compound  symmetry  case  method  remark  computed band gap [eV]  experiment
Si<sub>2</sub>N<sub>2</sub>O (disilicon dinitride oxide)  -  (110) slab, thickness ~9 Å, P replacing the outermost N atoms  HSE06@PBE  -  2.93  -
SnGe<sub>5</sub>S<sub>3</sub>Se<sub>3</sub>  -  two-dimensional (2D) nanosheet  DFT-HSE06  doubtful: the k-points may have missed a band edge, or a crossing of bands  1.60  -
rhombohedral TlBiTe<sub>2</sub> (thallium bismuth telluride)  R-3m  -  DFT-r2SCAN  -  0.66  -
(100) tetragonal ZnYAsO surface  P4/nmm  film 4.0 angstroms in thickness  DFT (LDA)  -  1.21  bulk ZnYAsO (P4/nmm): band gap 1.9 eV (optical)
sellaite (magnesium fluoride)  -  (001) surface, film 10.7 angstroms in thickness  HSE06+D3(BJ)  -  8.05  bulk MgF2 (P42/mnm): band gap 12.2 eV
Ga<sub>6</sub>Te<sub>3</sub>Se<sub>2</sub>S  -  two-dimensional (2D) nanosheet  HSE06@PBE  -  1.87  -
GaP (gallium(III) phosphide)  -  (110) surface, film 3.9 angstroms in thickness  GLLB-SC  -  3.09  bulk GaP (zinc blende, F-43m): band gap 2.26 eV (indirect)
tetragonal SnZrSrBaO<sub>6</sub>  I4/mmm  -  DFT-r2SCAN  -  3.23  -
trigonal YAlO<sub>3</sub>  P3m1  -  DFT-PBEsol  -  2.84  -
Al2AsSb  R3m  -  PBE+D3  -  0.37  -
RhAl3  P4/mmm  (110) surface, 6.0 Å film  DFT-r2SCAN  -  0.00  -
rhombohedral AlGa<sub>2</sub>ScO<sub>6</sub>  R3  -  DFT-PBE  -  3.73  -